With DFT-r2SCAN, we obtain for MoO3 (P21) a bulk elastic modulus of 33 GPa. Calculations on Ag2 Cd1 Se2 Si1 Te2 (C2) with DD-RSH-CAM with spin-orbit coupling yield a theoretical excess of the smallest direct bandgap over the fundamental bandgap at the DD-RSH-CAM level of 0.00 eV. With DFT-HSE06, we obtain for CaV2O6 (calcium metavanadate) (I4/mmm) a theoretical smallest direct band-gap energy E_g,dir of 2.96 eV, a theoretical density of 3.12 g cm⁻³ and a formation energy with respect to competing phases of 151 meV per atom. Calculations on a (110)-oriented Al3 Cs3 O16 Si1 Ti4 surface (P-42m) with DFT-r2SCAN yield a surface energy of 1.00 J m⁻². Calculations on Li3CuS8 (R-3) with r2SCAN, from the Fermi surface yield an average plasma frequency ω_p of 3.21 eV. With DFT-r2SCAN, we obtain for As2 Ga1 Si5 Sr1 Zn1 (P-3m1) a V/N of 21.7 Å^3/atom. With phonons alone in PBEsol, at 300 K, we obtain for Al1 B4 Dy1 (Cmmm) an electron MFP at 300 K of 24.0 nm. With r2SCAN, from the Fermi surface, we obtain for WC (Fm-3m) an average plasma frequency ω_p of 9.63 eV. With r2SCAN+rVV10, we obtain for Nb1 O3 Y1 (Pca21) a V/N of 12.7 Å^3/atom. With r2SCAN+rVV10, we obtain for Cs2 N4 O3 (R3m) a net magnetic moment μ of 0.00 μ_B/atom. Calculations on Y3Sc2Ga3O12 (YSGG) (Ia-3d) (temperature: 300) with Boltzmann equation in PET-MAD, on a structure that the potential relaxed and DFT didn't yield a mean lattice thermal conductivity κ_L at 300 K (BTE, machine learning potential) of 6.70 W/(m K), a lattice thermal conductivity along the most conductive direction at 300 K from the Boltzmann transport equation with a machine-learned potential of 6.70 W/(m K), a phonon thermal conductivity κ_ph in the direction where it is lowest, from the Boltzmann equation with an ML potential at 300 K of 6.70 W/(m K), a lattice thermal conductivity anisotropy ratio κ_max/κ_min at 300 K (BTE, machine-learned potential) of 1.00, a directionally averaged lattice thermal conductivity κ_L of the isotopically pure crystal at 300 K from the phonon BTE with an ML potential of 6.71 W/(m K) and an average phonon linewidth-to-frequency ratio at 300 K from the Boltzmann transport equation with a machine-learned interatomic potential of 1.70 %. In the lab, it shows a thermal conductivity of 8.3 W/(m K) (garnet, single crystal, 300 K, undoped). With Boltzmann equation in PET-MAD, on a structure that the potential relaxed and DFT didn't, we obtain for Tl3AsTe3 (P213) (temperature: 300) a mean lattice thermal conductivity κ_L at 300 K (BTE, machine learning potential) of 0.21 W/(m K), a lattice thermal conductivity along the most conductive direction at 300 K from the Boltzmann transport equation with a machine-learned potential of 0.21 W/(m K), a phonon thermal conductivity κ_ph in the direction where it is lowest, from the Boltzmann equation with an ML potential at 300 K of 0.21 W/(m K), a lattice thermal conductivity anisotropy ratio κ_max/κ_min at 300 K (BTE, machine-learned potential) of 1.00, a directionally averaged lattice thermal conductivity κ_L of the isotopically pure crystal at 300 K from the phonon BTE with an ML potential of 0.21 W/(m K) and an average phonon linewidth-to-frequency ratio at 300 K from the Boltzmann transport equation with a machine-learned interatomic potential of 7.51 %. Calculations on a (02-1)-oriented Se4 Te2 surface (P-1) with r2SCAN+rVV10 yield a surface energy of 0.23 J m⁻². With DFT-r2SCAN, we obtain for the (10-1) surface of SrBrF5 (P21/m) an ionization potential (IP) of 8.38 eV. Calculations on BC8 silicon with DFT-r2SCAN yield a net magnetic moment μ of 0.00 μ_B/atom. Calculations on MnCO3 (manganese(II) carbonate) (P2/c) with Boltzmann equation in the hybrid HSE06 (remark: without scattering by spins) yield a max/min LTC anisotropy at 300 K (DFT-HSE06 + BTE) of 1.21, a HSE06 Boltzmann-transport lattice thermal conductivity κ_l along the poorest-conducting direction at 300 K of 3.50 W/(m K) and a directionally averaged HSE06 κ_L at 300 K of 3.77 W/(m K). As measured, MnCO3 (R-3c) has a thermal conductivity of 3.85 W/(m K) (polycrystal, 97% dense, 304 K, measured on a machined disk). With DFT-HSE06, we obtain for Rh2O3 (Ia-3) a V/N of 10.7 Å^3/atom. With r2SCAN+rVV10, we obtain for Ag2 Hg2 Nb3 O10 Sr2 (Cmmm) a polarization-dependent reflectance difference (633 nm) of 31 points. With anisotropic Eliashberg theory in r2SCAN, we obtain for TiVC2 (Pmmn) (spin-orbit: if heavy) an anisotropic Migdal–Eliashberg critical temperature T_c (r²SCAN, SOC-corrected where applicable) of 13.6 K. Calculations on Fe2CoNi (P2/m) with DFT-r2SCAN yield a V/N of 11.4 Å^3/atom. Calculations on Cu1 Ga2 (Fm-3m) with DFT-r2SCAN yield a theoretical bandgap of 0.00 eV. Calculations on In2 Rb1 Se3 Te1 Tl1 (C2) (temperature: 300) with Boltzmann equation in r2SCAN+rVV10 yield a mean relative phonon linewidth at 300 K (BTE, r2SCAN) of 10.60 %. With Boltzmann equation in PET-MAD, on a structure that the potential relaxed and DFT didn't, we obtain for Ge1 Nb1 Rh1 (F-43m) (temperature: 300, grain: 20) a mean lattice thermal conductivity κ_L at 300 K (BTE, machine learning potential) of 31.92 W/(m K), a lattice thermal conductivity along the most conductive direction at 300 K from the Boltzmann transport equation with a machine-learned potential of 31.92 W/(m K), a phonon thermal conductivity κ_ph in the direction where it is lowest, from the Boltzmann equation with an ML potential at 300 K of 31.92 W/(m K), a lattice thermal conductivity anisotropy ratio κ_max/κ_min at 300 K (BTE, machine-learned potential) of 1.00, a directionally averaged lattice thermal conductivity κ_L of the isotopically pure crystal at 300 K from the phonon BTE with an ML potential of 33.83 W/(m K) and an average phonon linewidth-to-frequency ratio at 300 K from the Boltzmann transport equation with a machine-learned interatomic potential of 0.29 %. With DFT-r2SCAN, we obtain for a (110)-oriented Au6 Cd1 Y2 surface (I4/mmm) a surface energy of 0.82 J m⁻². With DFT-r2SCAN, we obtain for Ga1 Lu1 O3 (R-3) a lattice contribution to the thermal conductivity along a at 300 K (Boltzmann transport, r2SCAN functional) of 6.74 W/(m K), a b-axis κ_l at T = 300 K obtained by solving the BTE with the r²SCAN functional of 6.74 W/(m K), a lattice thermal conductivity along [001] at 300 K obtained by solving the BTE with r2SCAN force constants of 7.31 W/(m K), a Λ at κ_cum/κ_L = 0.5 (r2SCAN phonon BTE, 300 K) of 77.5 nm, a lattice contribution to the thermal conductivity at 300 K (directional average, single isotope per element, r2SCAN + BTE) of 6.94 W/(m K) and a proportion of heat-carrying phonon scattering due to four-phonon interactions in an r2SCAN BTE calculation at 300 K of 4.6 %. Calculations on Mg4NiGe (P4/nbm) with DFT-r2SCAN yield a V/N of 18.9 Å^3/atom. Calculations on Sn2Se3 (tin sesquiselenide) (R-3m) with vdW-DF-cx yield a net magnetic moment μ of 0.00 μ_B/atom. With r2SCAN, at 300 K with vibrations, we obtain for TiO (P-62m) a V(300 K) from r2SCAN with phonon contributions of 10.37 Å^3/atom. In experiments on TiO (Fm-3m), the volume is 9.11 Å³/atom (diffraction). With DFT-r2SCAN, we obtain for SrPb2Ge2O7 (R-3c) a theoretical density of 6.15 g cm⁻³, a formation energy with respect to competing phases of -1 meV per atom and a cohesive energy E_c of 4.88 eV/atom. Calculations on a (101)-oriented N3 Y2 Zr2 surface (C2/m) with DFT-r2SCAN yield a vacuum work function of 2.34 eV. Calculations on Ge1 Ni1 O3 (R-3) (temperature: 300) with DFT-HSE06 (remark: without scattering by spins) yield a maximum directional lattice thermal conductivity κ_lat at T = 300 K (BTE with HSE06 force constants) of 17.55 W/(m K), an average isotopically pure lattice thermal conductivity at 300 K (BTE, HSE06) of 17.16 W/(m K), an a-axis lattice thermal conductivity at 300 K (BTE, HSE06) of 17.55 W/(m K), a κ_L along b at 300 K (BTE, HSE06) of 17.55 W/(m K) and a κ_L along c at 300 K (HSE06, phonon BTE) of 15.27 W/(m K). With DFT-r2SCAN, we obtain for Re1 Ti4 Zr4 (R3) a theoretical density of 7.00 g cm⁻³, a formation energy with respect to competing phases of 74 meV per atom, a cohesive energy E_c of 5.50 eV/atom and a N(E_F) of 1.06 per eV per atom.